Task: estimate the B3PW91 result for SrCaAgP in F-43m, cubic.
Answer: calculated lowest direct bandgap 0.875 eV

Q: What does evGW@r2SCAN give for Li2ZnGeSe4 in I-42m, tetragonal?
A: The calculated lowest direct bandgap is 3.188 eV.
In the lab, Li2ZnGeSe4 (Pc) shows a band gap of 2.5 eV (powder, diffuse reflectance).